At the LDA level, zincblende AlP ((110) in-plane biaxial strain of +1.6%, no out-of-plane cell relaxation) (remark: without LO-TO splitting) shows a highest Γ-point phonon frequency of 430 cm^-1. As measured, unstrained AlP (F-43m) has a zone-centre TO phonon of 13.2 THz.

According to SevenNet-l3i5 (machine-learned potential), GaBP2 (space group P-4m2, tetragonal) (remark: without LO-TO splitting) has a highest Γ-point phonon frequency of 682 cm^-1.

According to PBEsol, Hf2TaC3 (space group P-3m1) (remark: doubtful; without LO-TO splitting) has a highest Γ-point phonon frequency of 662 cm^-1.

According to r2SCAN, NbSiC2 (space group P3m1, trigonal) (remark: without LO-TO splitting) has a highest Γ-point phonon frequency of 723 cm^-1.

According to r2SCAN, TiW3Al2C2 (space group P3m1, trigonal) (remark: without LO-TO splitting) has a highest Γ-point phonon frequency of 690 cm^-1.

According to PBEsol, TaWCo6 (space group P-6m2, hexagonal) (remark: without LO-TO splitting) has a highest Γ-point phonon frequency of 313 cm^-1.

According to PET-OMAD-S (machine-learned potential), ZnSe (remark: without LO-TO splitting) has a highest Γ-point phonon frequency of 208 cm^-1. As measured, it has a highest zone-centre phonon of 207 cm⁻¹ (zincblende, Raman scattering).

At the PBEsol level, LaRh2Si2 (space group I4/mmm, tetragonal) (remark: without LO-TO splitting) shows a highest Γ-point phonon frequency of 365 cm^-1.

According to PBEsol, zinc-blende InP (space group F-43m) (-1.5% biaxial strain in the (001) plane) (remark: without LO-TO splitting) has a highest Γ-point phonon frequency of 304 cm^-1. As measured, unstrained InP (zinc blende, F-43m) has a highest zone-centre phonon of 305 cm⁻¹ (single crystal, 300 K, Raman scattering).

At the PBEsol level, ordered In0.5Ga0.5As0.5Sb0.5 (space group P4mm, tetragonal) (remark: without LO-TO splitting) shows a highest Γ-point phonon frequency of 203 cm^-1.

At the PET-OMAD-S (machine-learned potential) level, MgHgZnTe3 (space group P3m1, trigonal) (remark: without LO-TO splitting) shows a highest Γ-point phonon frequency of 260 cm^-1.

According to PET-OMAD-S (machine-learned potential), 2H-AgInO2 (space group P63/mmc) (remark: without LO-TO splitting) has a highest Γ-point phonon frequency of 640 cm^-1. Measurements on AgInO2 (3-layer polytype, R-3m) find a highest zone-centre phonon of 614 cm⁻¹ (powder, Raman).

According to PBEsol, antifluorite Li2S (at a pressure of 1.5 GPa) (remark: without LO-TO splitting) has a highest Γ-point phonon frequency of 400 cm^-1. Experiment gives Li2S (Fm-3m) at ambient pressure a highest zone-centre phonon of 373 cm⁻¹ (powder, Raman spectroscopy).

At the PBEsol level, antifluorite Mg2Sn (space group Fm-3m, cubic) (+2% isotropic strain within the (001) plane) (remark: without LO-TO splitting) shows a highest Γ-point phonon frequency of 223 cm^-1. As measured, unstrained Mg2Sn (antifluorite, Fm-3m) has a highest zone-centre phonon of 221 cm⁻¹ (ceramic, 300 K, Raman spectroscopy).

At the PET-OMAD-S (machine-learned potential) level, MgZn2Te3 (space group P3m1) (remark: without LO-TO splitting) shows a highest Γ-point phonon frequency of 272 cm^-1.

At the MACE-MPA-0 (machine-learned potential) level, AuGa2 (space group Fm-3m) (at 2.5 GPa) (remark: without LO-TO splitting) shows a highest Γ-point phonon frequency of 143 cm^-1.